Ti6SiGe5 (C2) by SevenNet-l3i5 (machine-learned potential) => average volume per atom 16.0 Å^3/atom
Hg2CdTe3 (I4/mmm) by SevenNet-0 (machine-learned potential) => average volume per atom 29.2 Å^3/atom
TaZnAl2 intermetallic (I4/mmm, no. 139) by WC => average volume per atom 15.5 Å^3/atom
indium sulphide (Cc, no. 9), ε_[010] = -1.5%, uniaxial by HSE06 hybrid DFT => average volume per atom 26.7 Å^3/atom; vs observed: unstrained In2S3 (R-3c): volume 21.83 Å³/atom (diffraction)
YZnAsO (P4/nmm, no. 129) by r2SCAN meta-GGA => average volume per atom 17.2 Å^3/atom
TiW3S6Se2 (R-3m, no. 166) by r2SCAN meta-GGA => average volume per atom 18.9 Å^3/atom
Al2GaP2As (Imm2, no. 44) by DFT (PBEsol) => average volume per atom 21.2 Å^3/atom
In6P4AsSb (P3m1), -2% biaxial strain in the (0001) plane by r2SCAN meta-GGA => average volume per atom 26.9 Å^3/atom
Ti2Co4Al3 intermetallic (P-3m1, no. 164) by DFT (PBEsol) => average volume per atom 12.3 Å^3/atom
BaCuZn2 (R3m) by AM05 => average volume per atom 22.6 Å^3/atom
Hf6CrSn2 intermetallic (P-62m, no. 189), +3.6% biaxial strain parallel to (10-10) by DFT (PBEsol) => average volume per atom 21.0 Å^3/atom
Nb7C2N5 (Immm), -1% biaxial strain in the (010) plane by r2SCAN meta-GGA => average volume per atom 10.7 Å^3/atom
ZrPt2S3Se3 (P3m1, no. 156) by HSE06+D3 => average volume per atom 21.4 Å^3/atom
Eu2MgZnAl6 intermetallic (C222, no. 21), -1.5% biaxial strain parallel to (100) by PET-OMat-S (machine-learned potential) => average volume per atom 21.2 Å^3/atom
Hg5Se3Te2 (Imm2, no. 44), at 4 GPa by SevenNet-l3i5 (machine-learned potential) => average volume per atom 30.2 Å^3/atom
FePtPdNi intermetallic (Pmm2, no. 25), -1.2% biaxial strain parallel to (100) by MACE-MPA-0 (machine-learned potential) => average volume per atom 13.6 Å^3/atom
V2RhNi8 intermetallic (C2/m, no. 12) by r2SCAN meta-GGA => average volume per atom 11.1 Å^3/atom
RbPaF6 (Cmme), at 2.5 GPa by r²SCAN+D3(BJ) => average volume per atom 16.5 Å^3/atom; vs observed: RbPaF6 (Cmme) at ambient pressure: volume 17.73 Å³/atom (diffraction)
lanthanum sodium bismuth sulfide (LaNa2BiS4) (P-1, no. 2) by r2SCAN meta-GGA => average volume per atom 24.6 Å^3/atom
ruthenium selenide (RuSe4) (C2/m, no. 12), +1.5% biaxial strain parallel to (001) by rev-vdW-DF2 => average volume per atom 21.7 Å^3/atom
CI2Se4 (Pna21), at 6 GPa by HSE06+D3 => average volume per atom 23.8 Å^3/atom
W2Mo2Ni intermetallic (P1, no. 1) by r2SCAN meta-GGA => average volume per atom 14.9 Å^3/atom
C9H7P3 (P-1, no. 2), +2% biaxial strain parallel to (001) by HSE06+D3 => average volume per atom 14.4 Å^3/atom
Mg3S2Te (P-3m1, no. 164), ε_[11-20] = -1%, uniaxial by r2SCAN meta-GGA => average volume per atom 20.2 Å^3/atom